Calculated properties

Crystal & Space group & Case & Method & Remark & Result & experiment \\
\hline
neighborite (NaMgF$_3$) & - & - & r²SCAN+D3 & - & cell volume per atom 10.9 Å^3/atom & volume = 11.27 Å³/atom (275 K, diffraction) \\
CoGa$_2$O$_4$ & Imma & structure optimized with r2SCAN+U & CAM-B3LYP & - & calculated E$_g$ 5.87 eV & CoGa2O4 (spinel, Fd-3m): band gap = 3.55 eV \\
3C-SiC & F-43m & - & vdW-DF-cx & - & long-wavelength transverse optical (TO) phonon frequency 783 1/cm & zone-centre TO phonon = 796 cm⁻¹ (3C, bulk value) \\
Lu & P63/mmc & - & PBE+D3 & - & net magnetization 0.00 μ_B/atom & - \\
cubic UN & - & - & vdW-DF-cx & - & cell volume per atom 14.1 Å^3/atom & volume = 14.62 Å³/atom (diffraction) \\
TmAu3 & Pmmn & - & rev-vdW-DF2 & - & formation energy -0.77 eV atom⁻¹ & - \\
FeAl$_2$O$_4$ spinel & - & - & r²SCAN+rVV10 & - & formation energy -2.77 eV atom⁻¹ & formation enthalpy = -2.888 eV/atom (298.15 K, assessed experimental thermochemistry) \\
Cr5B3 & I4/mcm & - & DFT (r2SCAN) & - & formation energy -0.28 eV atom⁻¹ & formation enthalpy = -248.9 kJ/mol (tetragonal, 298 K) \\
ZnTe & - & - & revPBE+D3 & - & longitudinal acoustic velocity (v$_L$) 3.73 km s⁻¹; transverse speed of sound 1.97 km s⁻¹; Debye temperature (Θ$_D$) 214 K & longitudinal speed of sound = 3.8 km/s (298 K), Debye temperature = 223 K \\
ceria (CeO$_2$) & - & - & r²SCAN+D3 & of the electrons alone, at long wavelengths & index of refraction 2.63; birefringence 0.000 & refractive index = 2.2 (cubic, at 5000 nm) \\
chalcopyrite CuGaTe$_2$ & - & - & DFT (PBEsol) & - & cell volume per atom 26.8 Å^3/atom & - \\
Pt$_2$Si & I4/mmm & structure from r2SCAN relaxation & RPA & - & E$_{coh}$ 5.87 eV atom⁻¹ & - \\
EuBiW$_2$O$_9$ & Pnma & structure from r2SCAN relaxation & B3LYP & - & calculated direct gap E$_g$^dir 2.89 eV & - \\
1T-VSe$_2$ & - & - & LAK & - & formation energy -0.73 eV atom⁻¹ & - \\
ilmenite NiTiO$_3$ & R$\bar{3}$ & structure optimized with r2SCAN+U & r²SCAN with its own U and V & - & local spin moment on Ni 1.76 μ_B & ordered moment = 2.3 μB (for Ni, neutron diffraction) \\
alpha-K$_2$Hg$_3$Sn$_2$S$_8$ & - & - & r²SCAN0 & - & calculated direct gap E$_g$^dir 3.87 eV & - \\
Ga$_2$Sn$_2$S$_5$ & Pna2$_1$ & - & RPBE & - & formation energy -0.56 eV atom⁻¹ & - \\
2H-ZnS & - & - & r²SCANh & - & static relative permittivity 8.2 & ZnS (F-43m): static permittivity = 8.9 (300 K, oscillator fit to infrared reflectivity) \\
PbF$_2$ & Fm$\bar{3}$m & - & AM05 & - & unit cell dimension a 5.932 Å & a = 5.954 Å (fluorite or antifluorite type) \\
PdGa & P213 & - & B3LYP & - & unit cell dimension a 5.019 Å & a = 4.896 Å (cubic P2_13, single crystal, single-crystal X-ray diffraction) \\
EuF3 & Pnma & - & BEEF-vdW & - & cell volume per atom 14.4 Å^3/atom & volume = 12.74 Å³/atom (diffraction) \\
gamma-WO$_3$ & - & - & PET-OMATPES (a learned potential that was trained on r²SCAN), at its own relaxed structure and not DFT's & - & formation energy -2.25 eV atom⁻¹ & formation enthalpy = -842.7 kJ/mol, or -2.184 eV/atom (monoclinic, 298 K) \\
brown phase BaNd$_2$CuO$_5$ & - & - & hybrid DFT (HSE06) & 4f moments left out & net magnetization 0.11 μ_B/atom & - \\
ScAu$_2$ & I4/mmm & - & PBE+D3 & - & formation energy -0.85 eV atom⁻¹ & formation enthalpy = -250.2 kJ/mol (high-temperature direct synthesis calorimetry) \\